First-principles data

## orthorhombic B3 Ga1 P2 Sb2 in Cmm2, #35
MS2 results
enthalpy of mixing ΔH_mix from the P4̄3m end members GaB₃P₄ and GaB₃Sb₄: 108.7 meV atom⁻¹

## cubic Y-Pb compound YPb₃ in Pm3̄m, #221
DFT (LDA) results
remark: doubtful
near-Fermi-level density of states (DOS, window half-width ≈ 0.2 eV): 0.574 states/eV per atom

## rhombohedral mercury zinc sulfide Hg₂Zn₃S₅ in R3m, #160
PET-OMat-S (machine-learned potential) results
E_form: -0.51 eV atom⁻¹

## Bh-ordered CoPt (112̄0) surface, 5.4 Å thick layer
DFT-PBEsol results
workfunction: 5.05 eV

## trigonal Al2 As1 P1 in P3m1, #156, neutral Al self-interstitial (Alᵢ), relative to the pure elements, supercell of 48 atoms
MS2 results
remark: doubtful: it includes the strain energy of another functional's geometry
energy of formation: 4.03 eV

## trigonal manganese niobium arsenide MnNbAs₂ (112̄0) surface in P3̄m1, #164, 6.8 Å thick layer
MACE-MPA-0 (machine-learned potential) results
specific surface energy: 1.22 J m⁻²

## trigonal Ge1 Si1 Ta1 (0001) surface in P3₂12, #153, 11.1 Å thick layer
DFT-PBEsol results
mean NN distance: 2.590 angstrom
film thickness (nucleus to nucleus): 9.318 angstrom
smallest interatomic separation: 2.521 angstrom

## cubic indium metal in Im3̄m, #229
PET-OMat-S (machine-learned potential) results
volume per atom: 27.7 Å^3/atom
lab value: In (I4/mmm): volume = 26.02 Å³/atom (diffraction)

## cubic lanthanum yttrium nitride La₃YN₄ in Pm3̄m, #221
PET-OMat-S (machine-learned potential) results
E_form: -1.42 eV atom⁻¹

## 3C-SiC in F-43m, neutral Si vacancy, 32-atom cell, C-rich
DFT-PBE results
energy of formation: 7.16 eV

## orthorhombic As1 In2 Sb1 (100) surface in Pmn2₁, #31, 9.1 Å thick layer
PBE+D4 results
remark: doubtful: it includes the strain energy of another functional's geometry
specific surface energy: 0.55 J m⁻²

## GeSi5C5Sn in P3m1, neutral Si vacancy (site 3 of 5), 36-atom cell
DFT-PBEsol results
average outward displacement of the defect's nearest neighbors: 0.369 angstrom
maximum host-atom displacement Δr_max: 0.435 angstrom

## wurtzite SiGe (112̄0) surface, hydrogen-terminated film, 7.9 Å thick
DFT-PBE results
E_vac − E_CBM: 3.11 eV

## 3R-WS2 in R3m, sheet, 3 layers
rev-vdW-DF2 results
energy of cleavage: 0.40 J m⁻²

## orthorhombic molybdenum digermanide (010) surface, 6.9 Å thick layer
DFT-PBE results
specific surface energy: 1.72 J m⁻²

## tetragonal zirconium(IV) oxide (100) surface in P4₂/nmc, #137, 7.2 Å thick layer
DFT-PBE results
mean NN distance: 2.015 angstrom
film thickness (nucleus to nucleus): 5.687 angstrom
smallest interatomic separation: 1.998 angstrom

## molybdenum tungsten sulfide MoW₂S₆, two-dimensional crystal
DFT-PBE results
E_vac − E_CBM: 4.01 eV

## rhombohedral indium gallium sulfide InGaS₃ (112̄0) surface in R3c, #161, 12.7 Å thick layer
WC results
remark: doubtful: the cells may differ in a second way, such as a distortion that only some of them made, so their differences needn't come from the stated change
ionization potential (IP): 6.61 eV

## monoclinic cobaltous chloride in C2/m, #12, Cu atom occupying a Co lattice site (Cu_Co), 1 in every 12 substituted
rVV10 results
computed largest gap near E_F: 0.226 eV
computed electronic gap between occupied and empty levels: 0.110 eV
lab value: undoped CoCl2 (R-3m): optical gap = 3.35 eV (single crystal, charge-transfer absorption edge)

## hexagonal zirconium rhenium silicide ZrReSi (101̄0) surface in P6̄2m, #189, 6.0 Å thick layer
SevenNet-0 (machine-learned potential) results
specific surface energy: 2.52 J m⁻²

## orthorhombic platinum nickel silicide PtNiSi₂ (010) surface in Pmc2₁, #26, 5.7 Å thick layer
DFT (r2SCAN) results
specific surface energy: 2.15 J m⁻²

## hexagonal gallium vanadium carbide GaVC₂ in P6₃mc, #186
DFT-PBEsol results
unit-cell parameter a: 3.317 angstrom
c: 10.09 angstrom
density: 5.000 g/cm^3
mean NN distance: 1.913 angstrom
smallest interatomic separation: 1.833 angstrom

## L10 NiPd in P4/mmm, #123
MEAM (force field) results
G_Hill: 66.09 GPa
polycrystalline Young's modulus (Hill): 177.5 GPa
stiffness matrix element C11: 294.4 GPa
stiffness matrix element C12: 116.2 GPa
stiffness matrix element C13: 158.6 GPa
stiffness matrix element C33: 236.6 GPa

## α-germanium(II) sulfide, two-dimensional crystal, 3 monolayers
GLLB-SC results
remark: doubtful
m_h* (harmonic average over directions): 2.189 mₑ